DFT results

Formula, Space group, Case, Functional, Remark, Result, observed
delta′-Ti2N, -, -, GGA-PBEsol, -, V/N 12.3 Å^3/atom, volume = 12.58 Å³/atom (diffraction)
triclinic In7Y8SbO24, "P-1, #2", -, r²SCANh, -, V/N 13.0 Å^3/atom, -
monoclinic CuSe2O6, "Cc, #9", -, r²SCAN+U+rVV10, -, crystallographic density D_x 3.88 g/cm^3; energy above the convex hull of competing phases 65 meV atom⁻¹, -
orthorhombic IrB2, "Pmmn, #59", -, r²SCAN, -, V/N 9.5 Å^3/atom, -
PdAg3, Cmmm, "(201) surface, sites: 1", "RPA, on RPBE's structures", -, RPA adsorption energy of O 1.75 eV; ΔE_ads of OH at the RPA level 0.50 eV; E_ads(O) − E_ads(OH) (RPA) 1.25 eV, -
monoclinic Zr2Sc2GeS8, "P21/c, #14", -, r²SCAN, -, calculated E_g (direct) 1.39 eV, -
trigonal Ga2Mg21Ca11Na2O36, "P3m1, #156", (10-11) slab, r²SCAN, may be polar, surface energy 1.90 J/m², -
trigonal Dy2NH2, "P-3m1, #164", -, r²SCAN+rVV10, -, crystallographic density D_x 9.08 g/cm^3; energy above the convex hull of competing phases 9 meV atom⁻¹; Fermi-level density of states 0.30 per eV per atom, -
monoclinic Re2Ti5O14, "P21/c, #14", -, r²SCAN, -, bulk modulus K 238 GPa, -
orthorhombic OsZnO4, "Cmmm, #65", -, r²SCAN, -, G-modulus 77 GPa; E 204 GPa, -
orthorhombic Ga2Rh3Ti, "Cmmm, #65", -, GGA-PBEsol, -, ΔH_f -0.80 eV/atom, -
rhombohedral Sn4CuPt2, "R-3m, #166", -, r²SCAN, -, bulk modulus K 105 GPa, -
VRe2, I4/mmm, (116) surface, r²SCAN, -, surface energy 3.57 J/m², -
tetragonal TiZr2Hf4N8, "I4/mmm, #139", -, r²SCAN, -, V/N 12.0 Å^3/atom, -
beta-NiMn, -, "(1 1 0) slab, slab: large", RPBE, -, ΔE_H (RPBE) -0.44 eV; ΔE_N (RPBE) -0.36 eV; RPBE adsorption energy of H relative to that of N -0.08 eV, -
orthorhombic InBrF2, "Imma, #74", -, G₀W₀@r²SCAN, -, calculated electronic energy gap E_g in the G0W0 approximation 3.10 eV, -
α-GaPO4, "P3121, #152", -, a search for surface states (r²SCAN), -, calculated combined extension of occupied and unoccupied surface states into the gap 0.52 eV; calculated band gap narrowing due to occupied surface states 0.05 eV; calculated intrusion of empty surface bands into the bulk gap 0.47 eV, -
triclinic WTa35N18, "P1, #1", -, r²SCAN, -, calculated band-gap energy 0.00 eV, -
rhombohedral Zr20Y17N40, "R-3m, #166", -, r²SCAN, -, V/N 13.7 Å^3/atom, -
hexagonal Mo2Ge2C, "P63/mmc, #194", -, r²SCAN, -, ΔH_f -0.01 eV/atom, -
orthorhombic PdMg2O4, "Imma, #74", (1 0 1) slab, r²SCAN, -, surface energy 1.60 J/m², -
CaAg7BeIn23As16Se16, P1, -, HSEsol, -, V/N 27.2 Å^3/atom, -
trigonal PdZn28O30, "P31m, #157", "ion: Ni2+, site: Zn", NEVPT2, -, position of the ³T_2(³F) band of Ni²⁺ 1.05 eV; Ni²⁺ ³T_1(F) absorption band energy 1.78 eV; Ni²⁺ ³T_1(P) band position 3.39 eV, -
orthorhombic Ni2WVB2, "Pmn21, #31", -, r²SCAN, -, ΔH_f -0.49 eV/atom, -
triclinic BeCu15B16PSe31, "P1, #1", -, r²SCANh, -, calculated band-gap energy 2.21 eV, -
monoclinic TaLaCaSrO6, "P21, #4", -, "a hybrid's calculation of manganese's light (HSE06 ΔSCF on r²SCAN+U's structure, scaled to measurement)", -, E_em(Mn²⁺) 1.96 eV, -
monoclinic ZnCu3Ni9V3, "P21/m, #11", "(0 0 1) slab, slab: large", RPBE, -, ΔE_H (RPBE) -0.29 eV; ΔE_S (RPBE) -0.90 eV; RPBE adsorption energy of H relative to that of S 0.61 eV, -
LiAl7As6S2, Pbam, -, r²SCAN+rVV10, -, G-modulus 35 GPa; E 89 GPa, -
orthorhombic Na2S·5H2O, "Cmcm, #63", -, "derived from HSE06, and from the study of self-trapping (r²SCAN+rVV10, with the carrier's self-interaction removed)", -, calculated bandgap minus the depth of the self-trapped hole (STH) level 3.05 eV, -
monoclinic Ge2TeSe, "P2/m, #10", -, r²SCAN, -, V/N 27.6 Å^3/atom, -
M'-type TaGdO4, -, -, r²SCAN, without LO-TO splitting, highest Γ-point phonon frequency 803 cm^-1, -
orthorhombic V2BaO6, "C222, #21", -, r²SCAN, -, ΔH_f -2.84 eV/atom, formation enthalpy = -2282 kJ/mol (298 K)